Computed values

Task: estimate the r2SCAN result for the (100) In₅P₃As₂ surface [#5] (thickness t = 18.8 Å).
Answer: computed smallest direct gap 1.030 eV
In the lab, In5P3As2 (alloy, F-43m) shows a band gap of 0.93 eV (film, 4 K, photoluminescence).